Crystal & Space group & Functional & V/N [Å³/atom] & expt. \\
\hline
NdNiO3 (neodymium nickel oxide) & Pnma & r²SCAN & 11.0 & volume = 11.04 Å³/atom (diffraction) \\
gamma''-iron mononitride & - & GGA-PBEsol & 9.1 & volume = 9.99 Å³/atom (diffraction) \\
CoGe(BO3)2 & R-3 & r2SCAN+U & 8.8 & - \\
Li-Co-In compound LiCoIn2 & Fm-3m & r²SCAN & 16.2 & - \\
InF3 & R-3c & r²SCAN & 14.8 & volume = 15.19 Å³/atom (diffraction) \\
HoOBr (holmium oxybromide) & P4/nmm & GGA-PBE & 23.1 & - \\
RbScSiO4 & P31c & r²SCAN & 17.4 & - \\
NaNH2 & I-4 & r²SCAN & 12.2 & NaNH2 (Fddd): volume = 11.79 Å³/atom (diffraction) \\
RbCuI2 (rubidium copper iodide) & I-4m2 & r²SCAN & 34.8 & - \\
RhIr3PbB4 (rhodium iridium lead boride) & P-1 & GGA-PBE & 13.1 & - \\
Ca3Os2Tc2O12 & P1 & r²SCAN & 11.8 & - \\
BaCuScS3 (barium copper scandium sulfide) & Cmcm & HSEsol & 20.6 & - \\